First-principles data

Task: estimate the DFT (r2SCAN) result for Mg₂ZnCd₃Se₄Te₂ (Cm).
Answer: hole mass (harmonic mean over directions) 0.367 m_e and energy of mixing from MgZn2Se2Te and MgCd2Se2Te in the Cmc21 structure -1.140 meV/atom

Q: What does hybrid DFT (HSE06) give for a Pd substitutional on Al (Pd_Al) in Ti₄AlN₃ (P6₃/mmc) (25% Pd doping)?
A: The calculated gap between filled and empty levels is 0.000 eV.

Task: estimate the DFT (r2SCAN) result for a slab cut parallel to the (101) plane of CrAl₄ (t_film ≈ 12 Å, surface ∥ parent {215}_tet).
Answer: net magnetic moment 0.57 μB per atom

Q: What does DFT-PBEsol give for the NaCaP (110) surface (F4̄3m) (14.2 Å thick)?
A: The ionization potential is 3.86 eV.

Task: estimate the DFT-PBEsol result for neutral interstitial B (Bᵢ) in MgPd₇Sb₂As₂ (C2/m) (vs. pure elements, 48 atoms/cell) (remark: doubtful).
Answer: formation energy 0.45 eV

Q: What does DFT (r2SCAN) give for a S substitutional on O (S_O) in Li₂CuO₂ (C2/m) (1/12 substitution)?
A: The net spin moment of the cell is 6 μB and the largest spin moment on one atom is 0.643 μB.

Q: What does PBEsol+SOC give for the neutral Ba self-interstitial (Baᵢ) in BaHAt (P4/nmm) (24-atom simulation cell) (remark: doubtful: the moment doesn't fit the electron count, so bands are partly filled on this k-mesh)?
A: The net spin moment of the cell is 1.826 μB, the largest spin moment on one atom is 0.128 μB and the largest orbital moment on one atom, in size is 0.012 μB.

Q: What does SCAN give for a Zn substitutional on Ga (Zn_Ga) in GaAl₅As₂Sb₄ (P3m1) (1/4 substitution) (remark: doubtful: the moment doesn't fit the electron count, so bands are partly filled on this k-mesh)?
A: The net spin moment of the cell is 0.556 μB and the largest spin moment on one atom is 0.048 μB.

Task: estimate the OFR2 result for a neutral La vacancy (15-fold site) in La3Pd (Cmcm) (24-atom cell).
Answer: density of states within about 0.4 eV of the Fermi level 1.387 states/eV per atom

Task: estimate the DFT-PBEsol result for a Mo substitutional on Ni (Mo_Ni) in HfNi₂Si₂ (I4/mmm) (1/10 substitution).
Answer: substitution energy 1.98 eV

Task: estimate the hybrid DFT (HSE06) result for the Au₃Cu₂In (010) surface (Cmmm) (6.5 Å thick).
Answer: density of states within about 0.2 eV of the Fermi level 0.260 states/eV per atom

Task: estimate the DFT-PBEsol result for the NaAg₂Cl₃ (100) surface (I4/mmm) (3.9 Å thick).
Answer: ionization potential 5.80 eV

Task: estimate the EAM (force field) result for the FeCo₂Pt₃Ni₂ (110) surface (P4mm) (5.7 Å thick).
Answer: surface energy 2.37 J/m²

Task: estimate the PBEsol+DMFT result for a slab cut parallel to the (100) plane of CuFeSb (thickness: approx. 8 Å).
Answer: largest lasting moment of a d shell in the paramagnet 2.200 μB and largest instantaneous moment of a d shell 2.499 μB

Q: What does MS0 give for V₂SiO₅ (I4₁/amd)?
A: The largest spin moment on one atom is 1.880 μB.

Task: estimate the DFT-PBEsol result for the (001) surface of Cr2Fe (Fmmm) (11.9 Å film).
Answer: net magnetic moment 0.67 μB per atom

Q: What does DFT (r2SCAN) give for Pd₃B (P6₃22)?
A: The volume is 13.3 Å³ per atom.
Experiment gives Pd3B (Pnma) a volume of 12.49 Å³/atom (diffraction).

Q: What does BEEF-vdW give for an Al substitutional on Zn (Al_Zn) in BaZnGe₃ (I4mm) (1/5 substitution) (remark: doubtful: it includes the strain energy of another functional's geometry)?
A: The substitution energy is 0.08 eV.

Task: estimate the DFT-PBEsol result for a Pt substitutional on Si (Pt_Si) in orthorhombic MgSiN₂ (1/8 substitution).
Answer: substitution energy 8.29 eV

Q: What does v2-sregTM give for Mg2NiSi (P63/mmc)?
A: The density of states within about 0.4 eV of the Fermi level is 0.304 states/eV per atom.

Task: estimate the DFT (LDA) result for a neutral Pt vacancy (V_Pt) (site 3 of 4) in Ca₂Pt₇CuP₃ (I4̄m2) (vs. pure elements, 26 atoms/cell) (remark: doubtful: it includes the strain energy of another functional's geometry).
Answer: formation energy 1.85 eV

Q: What does DFT-PBEsol give for the SrSb₂ (010) surface (P2₁/m) (8.7 Å thick)?
A: The work function is 3.36 eV.

Task: estimate the hybrid DFT (HSE06) result for a neutral Ni vacancy (Vac_Ni) in V₃Ni₄Si₄ (Immm) (vs. pure elements, 33 atoms/cell) (remark: doubtful: it includes the strain energy of another functional's geometry).
Answer: formation energy 1.63 eV

Q: What does DFT-PBEsol give for the Ba₂SrIn₂As₄ (010) surface (C2/m) (4.3 Å thick)?
A: The mean distance to the nearest neighbour is 2.733 Å, the distance between the film's outermost nuclei is 2.594 Å and the shortest distance between two atoms is 2.372 Å.